DFT results

## Li3In in Fm-3m, cubic, -3% uniaxial strain along [110]
PBE results
density of states within about 0.2 eV of the Fermi energy: 0.398 states/eV per atom
Fermi velocity averaged over the Fermi surface: 8.426 10⁵ m/s
E_strained − E_unstrained: 1.534 meV/atom
σ_uniaxial (tensile > 0): -0.761 GPa

## ZrW3Si4 in Pmm2, orthorhombic, -0.5% uniaxial strain along [010]
PBEsol results
density of states within about 0.2 eV of the Fermi energy: 0.423 states/eV per atom
E_strained − E_unstrained: 0.094 meV/atom
σ_uniaxial (tensile > 0): -0.505 GPa

## Fe5Pd in P-3m1
PBEsol results
density of states within about 0.2 eV of the Fermi energy: 1.056 states/eV per atom
spin polarization near EF: -57.49 %
maximum spin magnetic moment on a single atom: 2.781 Bohr magnetons

## gallium nitride in P-6m2, hexagonal
LDA results
density of states within about 0.2 eV of the Fermi energy: 0.299 states/eV per atom
Fermi velocity averaged over the Fermi surface: 4.873 10⁵ m/s
total energy per atom referenced to the wurtzite (B4) structure: 938.0 meV/atom

## C11b CuZr2
LDA results
density of states within about 0.2 eV of the Fermi energy: 0.583 states/eV per atom
Fermi velocity averaged over the Fermi surface: 4.291 10⁵ m/s

## ScCrH2 in Pmmm, orthorhombic, +2% uniaxial strain along [001], other dimensions held
r2SCAN results
density of states within about 0.2 eV of the Fermi energy: 0.295 states/eV per atom
Fermi velocity averaged over the Fermi surface: 3.566 10⁵ m/s
spin polarization near EF: -4.49 %
maximum spin magnetic moment on a single atom: 2.922 Bohr magnetons

## IrPdSi2 in Pmc21, orthorhombic
PBE results
density of states within about 0.2 eV of the Fermi energy: 0.218 states/eV per atom

## Li2AgSn in Fm-3m, cubic
r2SCAN results
density of states within about 0.2 eV of the Fermi energy: 0.278 states/eV per atom
Fermi velocity averaged over the Fermi surface: 10.99 10⁵ m/s

## TaPd5 in F-43m
LDA results
density of states within about 0.2 eV of the Fermi energy: 0.511 states/eV per atom

## PtSeTe in P3m1, trigonal
rVV10 results
density of states within about 0.2 eV of the Fermi energy: 0.350 states/eV per atom
Fermi velocity averaged over the Fermi surface: 4.861 10⁵ m/s

## GeSi3C4 in R3m, at 15 GPa
LAK results
density of states within about 0.2 eV of the Fermi energy: 0.086 states/eV per atom

## CrAl2B6 in R-3m
r2SCAN results
remark: doubtful
density of states within about 0.2 eV of the Fermi energy: 0.059 states/eV per atom

## TaWS2Se2, two-dimensional (2D) nanosheet, +0.5% biaxial strain in its plane
PW91 results
density of states within about 0.2 eV of the Fermi energy: 0.450 states/eV per atom

## Ni4GeSi in P-6m2, at 2.5 GPa
AM05 results
density of states within about 0.2 eV of the Fermi energy: 0.566 states/eV per atom

## Hf2TiCN2 in Imm2, orthorhombic, +2.25% biaxial strain in the (001) plane, other dimensions held
LDA results
density of states within about 0.2 eV of the Fermi energy: 0.338 states/eV per atom

## Ge3C in P3m1, trigonal, +1.12% shear strain between [11-20] and [1-100]
PBE results
density of states within about 0.2 eV of the Fermi energy: 0.136 states/eV per atom
E_strained − E_unstrained: 0.288 meV/atom
shearing stress: 0.497 GPa

## hcp cadmium in P63/mmc, hexagonal
r2SCAN+D3(BJ) results
density of states within about 0.2 eV of the Fermi energy: 0.204 states/eV per atom
Fermi velocity averaged over the Fermi surface: 14.36 10⁵ m/s

## D03 triiron aluminide
LDA results
remark: doubtful: the average over energy may be far from the value at the Fermi level itself, and can even change the other way
density of states within about 0.2 eV of the Fermi energy: 0.827 states/eV per atom
spin polarization near EF: -46.92 %

## lead iron tantalate in Pmm2, orthorhombic, +1% biaxial strain in the (010) plane
rSCAN results
remark: not the ground state
density of states within about 0.2 eV of the Fermi energy: 0.051 states/eV per atom
spin polarization near EF: -32.05 %
maximum spin magnetic moment on a single atom: 4.111 Bohr magnetons
measured: unstrained Pb2FeTaO6 (alloy, R3m): ordered moment 3.08 μB (for Fe, 10 K, neutron powder diffraction)

## TaNbZr2Si4 in Pmmm, orthorhombic, at 2.5 GPa
PBE results
density of states within about 0.2 eV of the Fermi energy: 0.455 states/eV per atom

## tungsten tetraboride in Immm, orthorhombic, +1.5% biaxial strain in the (001) plane
PBE results
density of states within about 0.2 eV of the Fermi energy: 0.087 states/eV per atom

## ordered Ge0.625Sn0.375 in Pm, monoclinic
RPBE results
density of states within about 0.2 eV of the Fermi energy: 0.049 states/eV per atom

## AuGaS2 in P-3m1
LDA results
density of states within about 0.2 eV of the Fermi energy: 0.319 states/eV per atom
Fermi velocity averaged over the Fermi surface: 3.913 10⁵ m/s

## Ge2Sn in P-3m1, trigonal
LDA results
density of states within about 0.2 eV of the Fermi energy: 0.053 states/eV per atom

## silicon carbide in P3m1, trigonal, at 1 GPa
LDA results
density of states within about 0.2 eV of the Fermi energy: 0.197 states/eV per atom

## gallium bismuthide in R-3m, rhombohedral
PBE results
density of states within about 0.2 eV of the Fermi energy: 0.569 states/eV per atom

## Pb2HfNbO6 in I4mm, tetragonal
PBEsol results
density of states within about 0.2 eV of the Fermi energy: 0.399 states/eV per atom

## SrZnOsO4 in I4mm, at 6 GPa
AM05 results
density of states within about 0.2 eV of the Fermi energy: 0.420 states/eV per atom

## WMoP2Cl2 in P-6m2
r2SCAN results
density of states within about 0.2 eV of the Fermi energy: 0.643 states/eV per atom

## ZrSnSe4, two-dimensional (2D) nanosheet, +2% biaxial strain in its plane
MS2 results
density of states within about 0.2 eV of the Fermi energy: 0.150 states/eV per atom

## manganese antimonide in P63/mmc, hexagonal, at 7.5 GPa
TPSS results
density of states within about 0.2 eV of the Fermi energy: 1.052 states/eV per atom
Fermi velocity averaged over the Fermi surface: 2.601 10⁵ m/s
spin polarization near EF: -56.09 %
maximum spin magnetic moment on a single atom: 2.332 Bohr magnetons
measured: MnSb (NiAs type, P63/mmc) at ambient pressure: ordered moment 3.3 μB (powder, for Mn, 293 K, magnetic form factor extrapolated to zero scattering vector, neutron diffraction)

## C15 MgZn2 in Fd-3m, started as Fd-3m
PBE results
density of states within about 0.2 eV of the Fermi energy: 0.209 states/eV per atom